Computed values

formula, symmetry, experimental value, functional, remark, result
Ni3Sc2S6, P-31m, -, r2SCAN, -, volume 17 A^3/atom
Cs3OI, Pm-3m, -, r2SCAN+rVV10, -, magnetization M 0.0 μB per atom
ZnSrSb2, P4/nmm, -, r2SCAN+rVV10, -, G 21.1 GPa; elastic modulus 54.7 GPa
CdK2O2, I4/mmm, -, r2SCAN+rVV10, -, magnetization M 0.0 μB per atom
β-Ni2As2O7, -, -, r2SCAN, -, heat of formation -1.3 eV per atom
Au5MgPr3, P6_3/mcm, -, r2SCAN, -, density ρ 11.07 g/cm^3; E_hull (compound itself excluded from the hull) 55 meV/atom; electronic density of states at the Fermi level N(EF) 0.52 per eV per atom
YCo3Si, P4mm, -, r2SCAN, -, heat of formation -0.3 eV per atom
PdBa2H4, Pnma, -, r2SCANh, -, calculated energy gap 2.4 eV
CuTlF6, R-3, -, r2SCAN+rVV10, -, heat of formation -1.9 eV per atom
Mg2NF, I4_1/amd, -, HSE06, -, calculated Eg^dir 3.67 eV
Nb2Hf2Mg3S8, Cm, -, "r2SCAN, on the structure from r2SCAN", -, high-frequency dielectric constant calculated with r2SCAN 12.27
KMgPO4, I-4, -, r2SCAN, -, density ρ 2.42 g/cm^3; cohesive energy (E_coh) 5.15 eV per atom
Cr4FeCuSe8, F-43m, -, r2SCAN, -, density ρ 5.58 g/cm^3; E_hull (compound itself excluded from the hull) -18 meV/atom; cohesive energy (E_coh) 3.78 eV per atom
CrCo2Br6, Pnnm, -, r2SCAN+U+rVV10, -, volume 24 A^3/atom
Fe2Sr3O5, Cmmm, -, r2SCAN+U, -, density ρ 5.32 g/cm^3; E_hull (compound itself excluded from the hull) 88 meV/atom
AgBaSb2, I4/mmm, -, r2SCAN, -, heat of formation -0.6 eV per atom
rhombohedral perovskite CsGeI3, -, "band gap = 1.51 eV (20 K, band-edge photoluminescence peak)", DD-RSH-CAM with spin-orbit coupling, -, calculated energy gap 1.2 eV
HgIBr, Cmc21, -, r2SCAN+rVV10, -, compression modulus 12 GPa
Zr2HfSe4S2, P-3m1, -, r2SCAN+rVV10, -, volume 24 A^3/atom
CuFeCl4, P-42c, -, a study of an altermagnet's splitting in HSE06 (with r2SCAN+U's k-mesh correction), from a coarse k-mesh, mean altermagnetic spin-splitting energy calculated with the HSE06 hybrid functional 0.044 eV
Ag3K2CsP2, R-3m, -, r2SCAN+rVV10, -, magnetization M 0.0 μB per atom
hafnon (HfSiO4), -, density = 6.97 g/cm³ (hafnon (zircon type)), PBE, -, density ρ 6.77 g/cm^3; E_hull (compound itself excluded from the hull) -15 meV/atom; cohesive energy (E_coh) 7.05 eV per atom
RhScB4, Cmmm, -, PBE, -, G 146.6 GPa; elastic modulus 362 GPa
BaNi5As3, Cmcm, -, r2SCAN, -, density ρ 7.83 g/cm^3; E_hull (compound itself excluded from the hull) 15 meV/atom; cohesive energy (E_coh) 4.31 eV per atom; electronic density of states at the Fermi level N(EF) 0.55 per eV per atom